| Formula | Symmetry | System | Theory | Remark | Result | experiment |
|---|---|---|---|---|---|---|
| BiSb3Te6 | R3m | - | r2SCAN+D4 | - | bulk elastic modulus 28 GPa | BiSb3Te6 (alloy, R-3m): bulk modulus = 39 GPa (ultrasonic pulse-echo) |
| Ba4Zr3TiO12 | Im-3m | - | hybrid DFT (HSE06) | - | theoretical energy band gap 4.2 eV | - |
| Ba2AlNbO6 | P63mc | (10-11) surface | DFT (r2SCAN) | perhaps lowered by a distortion | γ_surf 1.2 J/m2 | - |
| Ga2TiO5 | P21/c | elements: metals | hybrid DFT (HSE06) | - | ΔE for the lowest-energy site swap of two unlike atoms 0.02 eV | - |
| Ba4CsSi5 | Cmcm | - | r2SCAN+rVV10 | the magnetic order is undecided | magnetization M 0.1 μB/atom | - |
| AlF7Ga2 | Cmcm | - | hybrid DFT (HSE06) | - | theoretical minimum direct band gap 5.01 eV; theoretical E_g^SOC 5.01 eV | - |
| I2Sb2Sn | P-3m1 | - | r2SCAN+rVV10 | - | theoretical energy band gap 0.6 eV | - |
| rock-salt sodium fluoride | Fm-3m | - | r2SCAN+rVV10 | - | mass per unit volume 2.92 g/cm^3; formation energy with respect to competing phases -625 meV per atom; cohesive energy of the solid 3.99 eV per atom | density = 2.78 g/cm³ (villiaumite), cohesive energy = 761 kJ/mol, or 3.94 eV per atom (heats of formation) |
| Ag2NiO2 | R-3m | - | r2SCAN+U | - | E_f -0.6 eV per atom | - |
| Mg15NiP32Sn16 | P-4 | - | r2SCANh | the magnetic order is undecided | magnetization M 0.0 μB/atom | - |
| Pt4Sb3Sn | P6_3/mmc | - | DFT (r2SCAN) | - | magnetization M 0.0 μB/atom | - |
| Y5BiSb4 | I4/m | - | DFT (r2SCAN) | - | cell volume per atom 30 Å^3/atom | - |